First-principles data

* ordered Cd0.5Zn0.5Te (space group R3m, No. 160), at a pressure of 0.5 GPa: PBE0@PBE calculated energy band gap 2.08 eV
* ordered VS1.5Se0.5, freestanding sheet, both in-plane lattice constants changed by +4%: LDA magnetic moment 0.22 Bohr magnetons per atom
* η-AuSn4 (space group Ccce, No. 68), -0.75% (001) biaxial strain: PBEsol length of lattice vector a 6.500 Å, unit-cell parameter b 11.65 Å, lattice constant c 6.485 Å, mass per unit volume 9.091 g/cm^3, nearest-neighbor distance averaged over all atoms 2.850 Å, shortest Sn–neighbor distance in the first coordination shell 2.850 Å [experiment: AuSn4 (Ccce): a = 6.516 Å (298 K, Bond X-ray diffractometry, on the paper's own axes); unstrained AuSn4 (η, PtSn4 type, Aea2): density 9.2 g/cm³]
* YF3 (space group Pnma, No. 62): PET-OMAD-S (machine-learned potential) (remark: doubtful: it relaxed to a cell whose proportions differ from the given one's by over 8%) V/N 11.8 Å^3/atom [experiment: volume 11.96 Å³/atom (diffraction)]
* Mg4LaCo (space group P-62m, No. 189): PBE magnetic moment 0.02 Bohr magnetons per atom
* 8H-SiC (space group P63mc), -1.5% biaxial strain in the (10-10) plane: PBEsol (remark: doubtful) E_strain 8.224 meV per atom
* TiVO4 (space group P21/c, No. 14), +1% (001) biaxial strain: LDA length of lattice vector a 5.407 Å, unit-cell parameter b 4.573 Å, lattice constant c 5.323 Å, mass per unit volume 4.563 g/cm^3, nearest-neighbor distance averaged over all atoms 1.892 Å, shortest O–neighbor distance in the first coordination shell 1.885 Å
* HgO (space group R3m, No. 160): revPBE V/N 18.7 Å^3/atom [experiment: HgO (Imm2): volume 16.13 Å³/atom (diffraction)]
* TaNbC (space group P-3m1, No. 164), +1.5% (11-20) biaxial strain: optB86b-vdW E_strain 9.360 meV per atom, average in-plane stress (tensile positive) 7.209 GPa
* W2N (space group I41/amd, No. 141): PBEsol N(E) within ~0.2 eV of E_F 0.593 states/eV per atom
* BaSnHf2O6 (space group Pmm2, No. 25): rSCAN (remark: doubtful: it includes the strain energy of another functional's geometry) E_f -3.15 eV per atom
* ordered W0.375Mo0.625N (space group P3m1, No. 156): MS2 N(E) within ~0.4 eV of E_F 0.357 states/eV per atom